DFT results

(110)-oriented TaRu2Al surface (#123), 8.7-Å-thick slab by DFT-PBE (remark: doubtful: it includes the strain energy of another functional's geometry) → surface formation energy 2.3 J/m²
Rh2O3(II)-type indium sesquioxide by HSE06@PBE → theoretical direct gap Eg,dir 2.224 eV; vs observed: In2O3 (cubic bixbyite, Ia-3): band gap 2.9 eV